Simulation summary

formula	symmetry	case	theory	volume per atom [Å³/atom]	measured
TaSi₂ (tantalum silicide)	I4/mmm, No. 139	-	DFT-r2SCAN	14.5	TaSi2 (P6422): volume 14.47 Å³/atom (diffraction)
RbNb₄O₆ (rubidium niobium oxide)	P4/mmm, No. 123	-	DFT-r2SCAN	13.1	-
MgGa2SiN4	Pmn21	-	DFT-r2SCAN	11.0	-
CePdAs (cerium palladium arsenide)	P6₃/mmc, No. 194	-	DFT-r2SCAN	21.8	-
Y-Ru compound Y₃Ru	Pnma, No. 62	-	DFT-r2SCAN	26.9	-
LiAg7Cr8Hf8S32	Fmm2	-	DFT-r2SCAN	20.3	-
Ti-Ni compound TiNi	P4/mmm, No. 123	without spin polarization	DFT-r2SCAN	13.4	TiNi (P21/m): volume 13.69 Å³/atom (diffraction)
LaMnO₃ (lanthanum manganese oxide)	Pnma, No. 62	-	DFT-r2SCAN	12.0	volume 12.14 Å³/atom (diffraction)
OF₂	Pnma, No. 62	-	HSE06+D3	17.2	-
InGaBi2	P4/nmm	-	r²SCAN+rVV10	28.8	-
Al₂SiSe	I-42d, No. 122	-	r²SCANh	23.3	-
MgHfB₄ (magnesium hafnium boride)	P6/mmm, No. 191	-	DFT-r2SCAN	9.8	-
Ta-Ni compound Ta₃Ni₂	I4/mmm, No. 139	-	DFT-r2SCAN	15.1	-
Ca₂Bi₂Se₅ (calcium bismuth selenide)	P-3m1, No. 164	-	r²SCAN+rVV10	27.8	-
YPtGa	Pnma	-	DFT-r2SCAN	19.4	-
Cs₂YbCl₄ (cesium ytterbium chloride)	I4/mmm, No. 139	-	r²SCAN+rVV10	34.7	-
Ga7AlBi8	F-43m	-	DFT-r2SCAN	32.1	-
K8Li8Pb7MnF48	P312	-	PBE0	16.5	-
SrLaNi₈B₂ (strontium lanthanum nickel boride)	P6/mmm, No. 191	-	DFT-r2SCAN	12.8	-
La₃CoO₇ (lanthanum cobalt oxide)	Cmcm, No. 63	-	DFT-r2SCAN	13.8	-
MnPd3Cu4	Im-3m	-	DFT-r2SCAN	13.2	-
TiSi₂O₆	C2/c, No. 15	-	DFT-r2SCAN	11.6	-
K₂Ag₂SnSe₄ (potassium silver tin selenide)	P2/c, No. 13	-	DFT-r2SCAN	28.3	volume 27.74 Å³/atom (diffraction)
Nb-Al compound NbAl	Cmmm, No. 65	-	DFT-r2SCAN	16.7	-
Hf₂Nb₂C₃ (hafnium niobium carbide)	R-3m, No. 166	-	DFT-r2SCAN	13.2	-
U-Ti-Tc compound UTi₃Tc₄	Pmmm, No. 47	-	DFT-r2SCAN	15.7	-
Nb2Al3	Fdd2	-	DFT-r2SCAN	16.3	-
Tl₂Cu₂Zr₃S₈ (thallium copper zirconium sulfide)	C2/m, No. 12	-	DFT-r2SCAN	22.6	-
Zr2Nb2Pt	I4/mmm	-	r²SCAN+rVV10	18.8	-
Bi₁₆Mg₇PtO₄₈ (bismuth magnesium platinum oxide)	Fmmm, No. 69	-	r²SCANh	12.7	-
Na₂BrCl	R-3m, No. 166	-	r²SCAN+rVV10	23.6	-
Ca₂₆MnO₂₇ (calcium manganese oxide)	Fm-3m, No. 225	-	r²SCAN0	13.5	-